{"formula": "ordered BaS0.5Te0.5", "sg": "R3m", "xc": "PBEsol", "elastic constant C11 [GPa]": 26.67, "elastic constant C12 [GPa]": 20.62, "elastic constant C13 [GPa]": 20.56, "elastic constant C33 [GPa]": 38.63, "elastic constant C44 [GPa]": -1.18}
{"formula": "Ga3 O6 Sc1", "sg": "P-6m2", "xc": "SevenNet-l3i5 (machine-learned potential)", "formation energy [eV per atom]": -2.10}
{"formula": "Ag1 S1 Sc1 Se1", "sg": "Cm", "case": "-3% biaxial strain parallel to (010), zero out-of-plane strain", "xc": "PBEsol", "remark": "without LO-TO splitting", "highest zone-center phonon frequency [cm⁻¹]": 324}
{"formula": "Ca3AlO", "sg": "Pm-3m", "case": "+0.5% uniaxial strain along [110]", "xc": "HSE06", "density of states within about 0.2 eV of the Fermi level [states/eV per atom]": 0.508}
{"formula": "BVO4", "sg": "I41/amd", "case": "on the lattice of BTaO4", "xc": "DD-RSH-CAM", "theoretical band gap [eV]": 2.35}
{"formula": "In7N3Sb4", "sg": "R3", "case": "at 4 GPa", "xc": "r2SCAN", "density of states within about 0.4 eV of the Fermi level [states/eV per atom]": 0.191}
{"formula": "α-SnSe", "sg": "Pnma", "case": "under uniaxial strain of -1.6% in the [100] direction", "xc": "evGW@r2SCAN", "theoretical band gap [eV]": 1.02, "measured": "unstrained SnSe (orthorhombic GeS type, Pnma): band gap 0.9 eV"}
{"formula": "In2 Ni1 Pd1", "sg": "P4/mmm", "xc": "vdW-DF-cx", "density of states within about 0.2 eV of the Fermi level [states/eV per atom]": 0.385, "mean Fermi velocity [10⁵ m/s]": 8.065}
{"formula": "C1 N3 Ta2 W2", "sg": "Pm", "xc": "r2SCAN", "resistivity at 300 K [μΩ cm]": 24.8}
{"formula": "PdPtSn2S8", "sg": "P-1", "case": "+3.6% biaxial strain in the (100) plane", "xc": "rVV10", "energy relative to the unstrained cell [meV/atom]": 25.63, "mean in-plane stress, positive in tension [GPa]": 5.084}
{"formula": "ordered Si0.5Ge0.5", "sg": "P3m1", "case": "at 6 GPa", "xc": "r2SCAN", "volume [Å³ per atom]": 20.0}
{"formula": "rhombohedral LaAlO3", "case": "under uniaxial strain of -0.8% in the [0001] direction", "xc": "r2SCAN", "energy relative to the unstrained cell [meV/atom]": 0.869, "uniaxial stress, positive in tension [GPa]": -3.196}
{"formula": "ordered Ge0.5Si0.5C", "sg": "P-4m2", "case": "(001) plane strained biaxially by +2%", "xc": "r2SCAN", "strain normal to the (001) plane [%]": -1.353}
{"formula": "ordered In0.5Al0.5P", "sg": "R3m", "case": "(11-20) plane strained biaxially by +2%", "xc": "GFN1-xTB (tight binding)", "energy relative to the unstrained cell [meV/atom]": 7.220, "mean in-plane stress, positive in tension [GPa]": 2.418}
{"formula": "stannite-type CuMn2InSe4", "xc": "r2SCAN+rVV10", "volume [Å³ per atom]": 24.3}
{"formula": "As1 Bi1 Ga1 In1", "sg": "P3m1", "xc": "r2SCAN+SOC", "formation energy [eV per atom]": -0.18}